Calculated properties

| Crystal | Functional | Average volume per atom [Å³ per atom] | measured |
|---|---|---|---|
| cubic perovskite potassium cadmium fluoride | MACE-MPA-0 (machine-learned potential) | 18.0 | KCdF3 (Pnma): volume 16.13 Å³/atom (diffraction) |